{"formula": "Cu₃Ag₂", "sg": "C2/m", "xc": "r2SCAN+rVV10", "theoretical band gap [eV]": 0.0}
{"formula": "InBi₃S₆", "sg": "R3m", "case": "+1.5% isotropic strain within the (0001) plane", "xc": "HSE06+D3(BJ)", "cell volume per atom [Å3/atom]": 24}
{"formula": "AlGaCu₂Te₄", "sg": "I4̄2m", "xc": "TASK", "reciprocal of the direction-averaged inverse hole effective mass [m0]": 0.277}
{"formula": "TlRb₂PO₄", "sg": "Imm2", "xc": "mTASK", "theoretical minimum vertical band gap [eV]": 6.175}
{"formula": "Cu₂CaGeS₄", "sg": "I222", "xc": "GGA-PBEsol", "transverse sound velocity vt of the polycrystalline aggregate [km/s]": 2.012, "elastic-constant Debye temperature TD [K]": 249.7}
{"formula": "Hg₆SSe₂Te₃", "sg": "P3m1", "xc": "Stillinger-Weber (force field)", "cell volume per atom [Å3/atom]": 30}
{"formula": "Al₂CuAgTe₄", "sg": "I4̄", "xc": "HSE", "theoretical minimum vertical band gap [eV]": 2.074}
{"formula": "Au₈La₂SrBa", "sg": "Immm", "xc": "PET-OMat-S (machine-learned potential)", "transverse sound velocity vt of the polycrystalline aggregate [km/s]": 1.083, "elastic-constant Debye temperature TD [K]": 122.2}
{"formula": "Cs₃ClBr₂", "sg": "P3̄m1", "xc": "vdW-DF3-opt2", "E_f [eV/atom]": -2.1}
{"formula": "zinc carbodiimide", "sg": "I4̄2d", "case": "under 4 GPa", "xc": "r²SCAN", "cell volume per atom [Å3/atom]": 12, "experiment": "ZnCN2 (I-42d) at ambient pressure: volume = 13.16 Å³/atom (293 K, diffraction)"}
{"formula": "GaZn₂AuLa", "sg": "I4mm", "xc": "r2SCAN+rVV10+SOC", "average DOS within approximately ±0.2 eV of the Fermi level [states/eV per atom]": 0.444}
{"formula": "MgHg2SSe2", "sg": "Cmc21", "xc": "GGA-PBEsol", "reciprocal of the direction-averaged inverse hole effective mass [m0]": 0.139, "shear modulus (VRH average) [GPa]": 14.58, "isotropic Young's modulus in the Voigt–Reuss–Hill (VRH) scheme [GPa]": 40.02, "ν (Hill average)": 0.372, "polycrystalline longitudinal sound velocity [km/s]": 3.346}
{"formula": "BiSb3P4Se4", "sg": "P1", "xc": "HSE06+D3(BJ)", "theoretical minimum vertical band gap [eV]": 1.531}
{"formula": "ordered Sc₀.₅Ga₀.₅N", "sg": "P2/m", "xc": "r²SCAN", "lowest zone-center optical phonon frequency (negative if imaginary) [cm⁻¹]": 64.48}
{"formula": "InK₂F₅", "sg": "P4/mmm", "xc": "HSE", "theoretical band gap [eV]": 6.8}
{"formula": "Pd3NiZn2", "sg": "P4/mmm", "xc": "OFR2", "average DOS within approximately ±0.4 eV of the Fermi level [states/eV per atom]": 0.602, "near-EF spin polarization [%]": -46.93, "largest local spin magnetic moment μ_spin [μB]": 0.725}
{"formula": "γ-gallium monoselenide", "sg": "R3m", "case": "+0.8% [11̄00] uniaxial strain", "xc": "HSE06+D3", "cell volume per atom [Å3/atom]": 25, "experiment": "unstrained GaSe (P63/mmc): volume = 24.24 Å³/atom (diffraction)"}
{"formula": "InRb₂CsBr₃Cl", "sg": "Pm", "xc": "SCAN+rVV10", "remark": "doubtful", "reciprocal of the direction-averaged inverse hole effective mass [m0]": 2.236}
{"formula": "BiGaCo₂O₆", "sg": "R3", "xc": "rSCAN", "remark": "not the ground state", "average DOS within approximately ±0.2 eV of the Fermi level [states/eV per atom]": 0.360, "near-EF spin polarization [%]": 9.70, "largest local spin magnetic moment μ_spin [μB]": 2.694}
{"formula": "Al₂Ag₂SSe₃", "sg": "C2", "xc": "GGA-PBEsol", "lowest zone-center optical phonon frequency (negative if imaginary) [cm⁻¹]": 23.45}
{"formula": "AuGaSe2", "sg": "I-42m", "xc": "RS-DDH", "theoretical band gap [eV]": 2.2}
{"formula": "ordered Mg₀.₅Zn₀.₅Se", "sg": "R3m", "xc": "SevenNet-l3i5 (machine-learned potential)", "remark": "without LO-TO splitting", "top zone-centre optical mode [cm⁻¹]": 276}
{"formula": "Y₂SiSe", "sg": "P4/mmm", "xc": "r2SCAN+SOC", "E_f [eV/atom]": -1.5}
{"formula": "TiGeO4", "sg": "I-4m2", "case": "-3% biaxial strain in the (001) plane, other dimensions held", "xc": "GGA-PBEsol", "strain energy [meV atom⁻¹]": 32.12, "average in-plane stress (σxx + σyy)/2 (tensile > 0) [GPa]": -16.64}
{"formula": "W₃Nb₂V", "sg": "P4/mmm", "xc": "PET-MAD-S 1.6 (machine-learned potential)", "bulk elastic modulus [GPa]": 184}
{"formula": "Mg₂Pb₄S₃Se₃", "sg": "C2/m", "xc": "WC", "reciprocal of the direction-averaged inverse hole effective mass [m0]": 0.241}
{"formula": "Ti₂N₂O", "sg": "I4/mmm", "case": "at the lattice parameters of Zr₂N₂O", "xc": "r²SCAN", "theoretical minimum vertical band gap [eV]": 1.376}
{"formula": "AgBa₂", "sg": "I4/mmm", "xc": "GGA-PBEsol", "average DOS within approximately ±0.2 eV of the Fermi level [states/eV per atom]": 0.934, "average vF [10⁵ m/s]": 3.870, "shear modulus (VRH average) [GPa]": 10.37, "isotropic Young's modulus in the Voigt–Reuss–Hill (VRH) scheme [GPa]": 25.95, "elastic constant C11 [GPa]": 37.22, "elastic constant C12 [GPa]": 10.05}
{"formula": "PbHfSe₃Te", "sg": "P3m1", "xc": "rVV10", "lowest zone-center optical phonon frequency (negative if imaginary) [cm⁻¹]": 16.42}
{"formula": "B2 PdCu", "sg": "Pm-3m", "xc": "EAM (force field)", "remark": "without LO-TO splitting", "top zone-centre optical mode [cm⁻¹]": 205}
{"formula": "InGa2BSb3P", "sg": "Cm", "case": "+1% biaxial strain in the (010) plane", "xc": "GGA-PBEsol", "remark": "without LO-TO splitting", "top zone-centre optical mode [cm⁻¹]": 576}
{"formula": "beryllium selenide", "sg": "P4/nmm", "case": "-1% [100] uniaxial strain", "xc": "GFN1-xTB (tight binding)", "remark": "without LO-TO splitting", "top zone-centre optical mode [cm⁻¹]": 509, "experiment": "BeSe (F-43m): highest zone-centre phonon = 501 cm⁻¹ (film, Raman scattering)"}